SiGe5C2 (P-42m) was studied in PBEsol, where its E_form equals 0.51 eV/atom. Within PBEsol, the (001) surface plane of FeB-type TiSi (Pnma) (t_film = 5.0 Å) is found to have an average nearest-neighbour interatomic distance of 2.455 Å, a film thickness (nucleus to nucleus) of 4.302 Å and a shortest interatomic distance of 2.372 Å. beta-H2NiO2 was studied in rev-vdW-DF2, where its magnetization M equals 0.40 μB per atom. The neutral V_Sn defect in tin rhenium sulfide SnReS4 (P-6m2) (24-site supercell, all Δμ = 0 relative to the elemental phases) was studied in PBE+D3(BJ), where its formation energy E_f equals 3.13 eV. Within BLYP, monoclinic Nb6C5 (C2/m) is found to have an electronic DOS in a window of about ±0.4 eV centered on the Fermi energy of 0.346 states/eV per atom. The (001) surface of Ta2V (Fmmm) (19.9 Å film) was studied in LDA, where its work function φ equals 4.63 eV. Within r²SCAN, the (010) surface plane of ordered TaW0.5Mo1.5 (Amm2) (t_film = 4.6 Å) (remark: doubtful: it includes the strain energy of another functional's geometry) is found to have a surface energy σ of 2.89 J/m^2. Within PBEsol, the Ru_Ir defect in intermetallic IrCuAl4 (I422) (substituted fraction x = 1/4) is found to have a substitutional energy of 0.65 eV. the cobalt nickel silicide CoNi3Si8 (Pmmm) was studied in r²SCAN, where its mean atomic volume equals 12.7 Å^3/atom. Within HSE06@PBE, the gallium aluminum arsenide GaAl2As3 (P3m1) is found to have a computed smallest direct gap of 1.913 eV. Within HSE06, rock-salt BaTe is found to have a computed E_gap of 2.27 eV. The (10-11) surface plane of intermetallic CoAl (R-3m) (t_film = 7.0 Å) was studied in PBE, where its electronic DOS in a window of about ±0.2 eV centered on the Fermi energy equals 0.712 states/eV per atom and its maximum site-projected spin moment equals 1.379 μB. Within PBE, the (110) surface plane of cobalt nickel silicide CoNiSi4 (I4_1/amd) (t_film = 5.7 Å) is found to have a surface energy σ of 1.58 J/m^2. The Bi_Te defect in ordered HgS0.8Te0.2 (I-4m2) (substituted fraction x = 1/5) was studied in LDA (remark: doubtful: the moment doesn't fit the electron count, so bands are partly filled on this k-mesh), where its total spin magnetic moment of the cell equals 0.695 μB and its maximum site-projected spin moment equals 0.207 μB. A neutral Al vacancy (site 6 of 6) in Al3PAs2 (P3m1) (36-atom cell) was studied in LDA (remark: doubtful), where its total spin magnetic moment of the cell equals 0.000 μB and its maximum site-projected spin moment equals 0.000 μB. Within PBE+D3(BJ), the neutral V_Se defect in hafnium selenide HfSe2 (P-3m1) (-1.5% biaxial strain in the (0001) plane, 27-atom supercell) is found to have a computed max. energy gap near EF of 0.492 eV and a computed E_LUMO − E_HOMO of 0.000 eV. In the lab, undoped HfSe2 (1T octahedral layered, P-3m1) shows a band gap of 1.13 eV. Si5C3 (P-43m) was studied in PBEsol, where its maximum phonon frequency at Γ (simulation cell) equals 666.5 1/cm. Within PBE+D3(BJ), Bi substituting for Si in SiO2 (R32) (1 in 9) is found to have a total spin magnetic moment of the cell of 1 μB and a maximum site-projected spin moment of 0.165 μB. LuAsO4 (I41/amd) was studied in r²SCAN, where its computed E_gap equals 4.72 eV. La2ScInO6 (P21/c) was studied in SevenNet-0 (machine-learned potential), where its E_form equals -3.07 eV/atom. Within RPBE, the (100) surface plane of CSi2 (Imm2) (t_film = 9.7 Å) is found to have a surface energy σ of 1.41 J/m^2. A 2D sheet of As2Se3 (R-3m) (3-layer slab) was studied in LDA, where its valence band maximum below the vacuum level equals 5.37 eV. The Ag_Zn defect (site 3 of 3) in magnesium zinc oxide MgZn2O3 (Pmm2) (doped with 12.5% silver) was studied in r²SCAN+D3(BJ)-ATM, where its total spin magnetic moment of the cell equals 1 μB and its maximum site-projected spin moment equals 0.279 μB. TiSiO4 (I-4) was studied in rigid-ion Morse (force field) (remark: doubtful), where its alloy formation enthalpy from the I-42d parent compounds SiO2 and TiO2 equals 11.85 meV atom⁻¹. Within MACE-MPA-0 (machine-learned potential), the neutral V_Ge defect in MgGeO3 ilmenite (40-site supercell, all Δμ = 0 relative to the elemental phases) is found to have a formation energy E_f of 10.82 eV. The Cl_O defect (site 1 of 2) in calcium lead molybdenum oxide CaPbMo2O8 (I-4) (doped with 12.5% chlorine) was studied in PBEsol, where its total spin magnetic moment of the cell equals 1 μB and its maximum site-projected spin moment equals 0.365 μB. The (10-10) surface plane of AlV2C MAX phase (t_film = 12.6 Å) was studied in PBE, where its average nearest-neighbour interatomic distance equals 2.178 Å, its film thickness (nucleus to nucleus) equals 11.63 Å and its shortest interatomic distance equals 1.957 Å. CuAu-ordered Al0.5Ga0.5As (P-4m2) was studied in r²SCAN+D3(BJ), where its computed max. energy gap near EF equals 1.437 eV and its computed E_LUMO − E_HOMO equals 1.437 eV. The (010) surface plane of NbTaAsP (Pc) (t_film = 14.5 Å) was studied in BLYP (remark: doubtful: it includes the strain energy of another functional's geometry), where its surface energy σ equals 1.33 J/m^2. Within r²SCAN, the (001) surface of rutile HfO2 (P42/mnm) (4.8 Å film) is found to have a valence band maximum below the vacuum level of 4.94 eV. Within PBE, the (010) surface of GeSiO4 (Cmmm) (12.3 Å film) is found to have an electron affinity χ of 5.39 eV. damiaoite (In2Pt) was studied in PBE, where its electronic DOS in a window of about ±0.2 eV centered on the Fermi energy equals 0.394 states/eV per atom and its mean Fermi speed equals 11.02 10⁵ m/s.